DFT results

CsHS₃ (P2₁, no. 4)
functional: PET-OMat-S (machine-learned potential)
atomic volume: 30 Å³ per atom

HfZr₂Zn₃ (P4/mmm, no. 123)
functional: GGA-PBEsol
mean density of states in a window of roughly ±0.2 eV centred on EF: 0.243 states/eV per atom
Hill-averaged shear modulus GH: 52.30 GPa
aggregate Young's modulus Y (VRH): 137.2 GPa
elastic constant C11: 157.3 GPa
elastic constant C12: 103.0 GPa
elastic constant C13: 104.2 GPa

ordered Cd₀.₅Zn₀.₅S₀.₇₅Te₀.₂₅ (R3m, no. 160), under biaxial strain of -2% in the (0001) plane
functional: HSE
theoretical Eg^dir: 0.352 eV

HfS₃ (P2₁/m, no. 11), uniaxially strained by +4.5% along [010], zero transverse strain
functional: rVV10
remark: without LO-TO splitting
top zone-centre optical mode: 494 1/cm
experiment: unstrained HfS3 (P21/m): highest zone-centre phonon 525 cm⁻¹ (Bu diatomic S-S stretch, infrared transmission)

CuAuAl₂O₄ (P-6m2, no. 187), superlattice, 1/1 stacking
functional: GGA-PBEsol
E_form: -2.1 eV/atom

ordered MgInI₀.₅Br₁.₅Cl (Fmmm, no. 69)
functional: TPSSh
atomic volume: 29 Å³ per atom

SbInO₃ (R3c, no. 161)
functional: GGA-PBEsol
ρ: 6.295 g/cm³
average nearest-neighbor distance: 2.053 Å
cell length a: 5.888 Å
lattice parameter c: 15.00 Å
mean bond length at the Sb site for 6-fold coordination: 2.434 Å

LaRuZnB₂ (I-4m2, no. 119)
functional: HSE
remark: without LO-TO splitting
top zone-centre optical mode: 511 1/cm

Sc₃CoAu₂ (P4/mmm, no. 123), lattice fixed to that of Sc₃CoPd₂
functional: GGA-PBEsol
average nearest-neighbor distance: 2.748 Å
⟨d⟩ from the Au site to its 14 NNs: 3.005 Å

ordered InP₀.₆₂₅Sb₀.₃₇₅ (Pm, no. 6)
functional: GGA-PBEsol
Debye temperature derived from elastic moduli: 239.4 K

SrLa2O2F4 (I4/mmm)
functional: SevenNet-0+D3(BJ) (machine-learned potential)
remark: doubtful: the cell is unstable against strain in DFT
bulk modulus B: 95 GPa

ordered BiSbSe₀.₅Te₂.₅ (C2/m, no. 12)
functional: HSEsol
remark: doubtful: it includes the strain energy of another functional's geometry
alloy formation enthalpy from the C2/m parent compounds Sb₄SeTe₅ and Bi₄SeTe₅: 5.933 meV per atom

RbCoSe₂ (I-4m2, no. 119)
functional: GGA-PBEsol
remark: doubtful
Fermi velocity averaged over the Fermi surface: 3.062 10⁵ m/s

TlHPbF₆ (P1, no. 1)
functional: HSE
theoretical Eg^dir: 2.869 eV

ordered Zr₂In₀.₅Al₀.₅ (P-6m2, no. 187)
functional: r²SCAN
mean density of states in a window of roughly ±0.2 eV centred on EF: 0.939 states/eV per atom
intraband plasma frequency ωp (isotropic average): 3.485 eV
ħω_p,ab: 2.853 eV
ħω_p,c: 4.490 eV
mean ρ0 × λ over crystal directions: 13.56 10⁻¹⁶ Ω m²
ρλ perpendicular to the c-axis: 19.46 10⁻¹⁶ Ω m²

ordered MgTe₀.₂₅Se₀.₇₅ (P6₃mc, no. 186)
functional: GGA-PBEsol
aggregate shear-wave velocity VS: 1.972 km s⁻¹
Debye temperature derived from elastic moduli: 218.2 K

VSiW (I4mm, no. 107)
functional: GGA-PBEsol
elastic constant C13: 170.0 GPa
elastic constant C33: 439.9 GPa
elastic constant C44: 85.29 GPa
Poisson's ratio from the Hill-averaged bulk and shear moduli: 0.316
longitudinal wave velocity of the polycrystalline aggregate: 5.915 km s⁻¹
aggregate shear-wave velocity VS: 3.069 km s⁻¹

BiTe (Fm-3m, no. 225)
functional: r²SCAN
atomic volume: 34 Å³ per atom
experiment: volume 33.85 Å³/atom (diffraction)

Ir₂In₃ (P-3m1, no. 164)
functional: GGA-PBEsol
elastic constant C33: 278.7 GPa
elastic constant C44: 49.02 GPa
Poisson's ratio from the Hill-averaged bulk and shear moduli: 0.340
longitudinal wave velocity of the polycrystalline aggregate: 4.205 km s⁻¹
aggregate shear-wave velocity VS: 2.072 km s⁻¹
Debye temperature derived from elastic moduli: 258.7 K

ordered In₀.₇₅Ga₀.₂₅As₀.₂₅Sb₀.₇₅ (R3m, no. 160)
functional: r²SCAN+rVV10
atomic volume: 31 Å³ per atom

Rb₂KBr₃ (P-3m1, no. 164)
functional: HSE
atomic volume: 41 Å³ per atom

ordered Mg₀.₅Hg₀.₅Te (Cm, no. 8)
functional: DFT-LDA
atomic volume: 32 Å³ per atom

Na₂ScAsS₄ (P2/m, no. 10), lattice fixed to that of Na₂ScSbS₄
functional: RS-DDH
theoretical Eg^dir: 2.405 eV

Cs₂CaMgBi₂ (P-4m2, no. 115)
functional: GGA-PBEsol
harmonic mean of the directional hole effective masses: 0.663 m_0
Hill-averaged shear modulus GH: 9.69 GPa
aggregate Young's modulus Y (VRH): 24.51 GPa
elastic constant C11: 36.96 GPa
elastic constant C12: 8.11 GPa

ordered W₀.₇₅Mo₀.₂₅SO (Pm, no. 6)
functional: r²SCAN+D3(BJ)
shortest W–neighbor distance in the first coordination shell: 1.990 Å
first-shell W bond distance (max.): 2.068 Å

CuBiOTe (P4/nmm, no. 129), +1.5% strain applied along the [100] axis
functional: PET-MAD-S 1.6 (machine-learned potential)
atomic volume: 20 Å³ per atom

ZnIn₂Cl₄ (C2/m, no. 12)
functional: r²SCAN
harmonic mean of the directional hole effective masses: 1.140 m_0

Mg₄BeCdTe₆ (Cm, no. 8)
functional: PET-OMat-S (machine-learned potential)
E_form: -0.7 eV/atom

CuIn₃As₂Se₂ (P-4m2, no. 115)
functional: r²SCAN
bulk modulus B: 58 GPa

ordered MgS₀.₅Se₀.₅ (R-3m, no. 166), under 10 GPa
functional: r²SCAN
atomic volume: 17 Å³ per atom

Ti₃TaNi₂ (Fmm2, no. 42)
functional: GGA-PBEsol
bulk modulus B: 172 GPa

C₂F₆S (P2₁/m, no. 11), under 2 GPa
functional: r²SCAN+D3(BJ)
atomic volume: 12 Å³ per atom